Computed values

[DFT (PBE)] delta-WN (P-6m2), (11-20) surface, 5.7 Å film: surface energy γ = 1.7 J/m^2
[DFT (PBEsol)] ScTaReZn intermetallic (F4̄3m), point defect Zn(Sc)⁰, 32-atom cell: mean outward relaxation of the nearest neighbours around the defect = -0.053 Å, maximum atomic displacement in the host lattice = 0.112 Å
[revPBE] Li₂LuIn intermetallic (Fm3̄m): DOS near EF (about ±0.4 eV) = 0.239 states/eV per atom
[SevenNet-0+D3(BJ) (machine-learned potential)] potassium sodium telluride KNaTe (F4̄3m): highest Gamma-point phonon wavenumber of the calculated cell = 154.2 cm^-1
[DFT-LDA] V₃Bi₂ intermetallic (R3̄m): DOS near EF (about ±0.4 eV) = 0.909 states/eV per atom
[DFT (PBEsol)] alpha-CsSnI3 (Pm-3m): V/N = 47 Å^3/atom [experiment: CsSnI3 (Pnma): volume = 43.59 Å³/atom (300 K, diffraction)]
[DFT-LDA] Cd (I4/mmm), (110) surface, 13.6 Å film: DOS near EF (about ±0.2 eV) = 0.303 states/eV per atom
[DFT (r2SCAN)] indium gallium antimonide InGa₄Sb₅ (R3m), (112̄0) surface plane, 6.7 Å film (remark: doubtful: it includes the strain energy of another functional's geometry): surface energy γ = 0.5 J/m^2
[PBEsol+D3] cesium potassium sulfide CsKS₃ (Cmc2₁): formation energy = -1.2 eV/atom
[PBE+D3(BJ)] tolbachite (copper(II) chloride) (C2/m): formation energy = -0.6 eV/atom [experiment: formation enthalpy = -220.1 kJ/mol (298 K)]
[DFT-LDA] As₂In₅P₂Sb (Cm), point defect Va(In)⁰ (site 5 of 5), 30-atom cell: mean outward relaxation of the nearest neighbours around the defect = -0.553 Å, maximum atomic displacement in the host lattice = 0.649 Å
[vdW-DF-cx] Cd₄Mg₂Se₃Te₃ (P3m1), point defect Sb(Cd) (site 2 of 4), 1 in 12 (remark: doubtful: the moment doesn't fit the electron count, so bands are partly filled on this k-mesh): cell spin magnetic moment = 0.778 Bohr magnetons, largest local magnetic moment (spin contribution) = 0.414 Bohr magnetons
[DFT (PBE)] ZrTa5C6 (C2/m): DOS near EF (about ±0.4 eV) = 0.309 states/eV per atom
[RPBE] hafnium titanium silicide HfTiSi₂ (Pmn2₁), (1 0 0) surface plane, 5.5 Å film (remark: doubtful: it includes the strain energy of another functional's geometry): surface energy γ = 1.8 J/m^2
[DFT (PBEsol)] β-diniobium nitride: DOS near EF (about ±0.4 eV) = 0.416 states/eV per atom
[PET-MAD-S 1.6+D3(BJ) (machine-learned potential)] cesium rubidium titanium fluoride CsRbTiF₆ (P3m1): V/N = 17 Å^3/atom